Crystal, Symmetry, Case, Functional, Mean atomic volume [A^3/atom], experiment
As1 Ga2 La2 P2 Sb1, "Pmm2, orthorhombic", -, PBE, 31.0, -
Al1 Br2 Cl2 Cu1, "Cm, monoclinic", -, LDA, 22.0, -
Sn2SiGe3, P3m1, +2% biaxial strain in the (0001) plane, GFN1-xTB (tight binding), 27.0, -
SnSiO4, C2, -, PBEsol+D3, 16.0, -
In2PSb, R3m, -, r²SCAN, 30.3, -
Hf1 N2 O1 Ti2, "I4mm, tetragonal", -1.5% biaxial strain in the (001) plane, PET-OMat-S (machine-learned potential), 10.3, -
Co4 Hf1 Si4 Zr1, "C2/m, monoclinic", +2% biaxial strain in the (100) plane, PBE, 13.8, -
Ir3 Se1 Te5, "Cm, monoclinic", +1.6% biaxial strain in the (010) plane, PBE, 24.4, -
MoPt, Pm-3m, -, r²SCAN, 15.8, -
Co1 Fe4 Mn1, "Pm, monoclinic", -, PBEsol, 10.8, -
K3 Nb2 O9 Ta1, "Amm2, orthorhombic", +1.5% biaxial strain in the (100) plane, r²SCAN, 13.2, -
magnesium arsenide (Mg3As2), "Pn-3m, cubic", -, PET-OMat-S+D3(BJ) (machine-learned potential), 23.0, volume = 22.70 Å³/atom (diffraction)